Calculated properties

Crystal & Symmetry & System & Theory & Remark & Result & measured \\
\hline
B3 zinc monoxide & - & - & PBE & - & bulk modulus 130 GPa & ZnO (wurtzite, P63mc): bulk modulus = 142.56 GPa (single crystal, 298 K, adiabatic, Hill average, ultrasonic pulse) \\
monoclinic AlScYN$_{3}$ & P2/c & under 15 GPa pressure & PBEsol & - & longest center-to-vertex distance in the Al coordination polyhedron 2.203 angstrom; change in cell volume -6.393 % & - \\
α-molybdenum diboride & P6/mmm & under biaxial strain of -2% in the (0001) plane & r2SCAN & - & density of electronic states g(E) within roughly 0.2 eV on either side of the Fermi level 0.479 states/eV per atom; Fermi-surface average of v$_{F}$ 6.665 10⁵ m/s; total energy per atom referenced to zero strain 12.15 meV per atom; average in-plane normal stress (+ tensile, − compressive) -11.77 GPa & - \\
monoclinic SnSi$_{2}$O$_{6}$ & C2 & under uniaxial strain of +1% in the [100] direction & PBE & - & longest center-to-vertex distance in the Si coordination polyhedron 1.642 angstrom; mean strain normal to the load axis -0.230 % & - \\
monoclinic copper antimony diselenide (CuSbSe$_{2}$) & P2$_{1}$/m & - & r2SCAN+rVV10 & doubtful: it includes the strain energy of another functional's geometry & enthalpy of formation -0.18 eV per atom & CuSbSe2 (Pnma): formation enthalpy = -98.4 kJ/mol (at 298 K, by electromotive force measurements) \\
gallium monotelluride (GaTe) & - & isolated sheet & PBE+D3(BJ) & - & m$_{e}$* 0.28 m₀ & - \\
muriate of potash (KCl) & - & under biaxial strain of -2.4% in the (001) plane & PBE+D3(BJ) & - & total energy per atom referenced to zero strain 6.306 meV per atom; average in-plane normal stress (+ tensile, − compressive) -1.460 GPa & - \\
Mg2ZnO3 & P-3m1 & -3.6% uniaxial strain along [0001] & GW (G0W0@PBE) & - & theoretical E$_{g}$ (direct) 5.073 eV & - \\
As2Sb2STe5 & - & sheet & r2SCAN+D3(BJ) & doubtful & IP 5.33 eV & - \\
monoclinic Pb$_{8}$S$_{7}$Se & P2/m & under biaxial strain of -0.75% in the (001) plane & PBEsol & - & total energy per atom referenced to zero strain 0.796 meV per atom; average in-plane normal stress (+ tensile, − compressive) -0.620 GPa & - \\
orthorhombic ZrMoN$_{2}$ & Pnnm & same cell size and shape as MoRuN$_{2}$ & PBE & - & density of electronic states g(E) within roughly 0.2 eV on either side of the Fermi level 0.383 states/eV per atom & - \\
rhombohedral octalithium stannate (Li$_{8}$SnO$_{6}$) & R-3 & under biaxial strain of +2% in the (10-10) plane & PBEsol & - & theoretical energy band gap 3.74 eV & - \\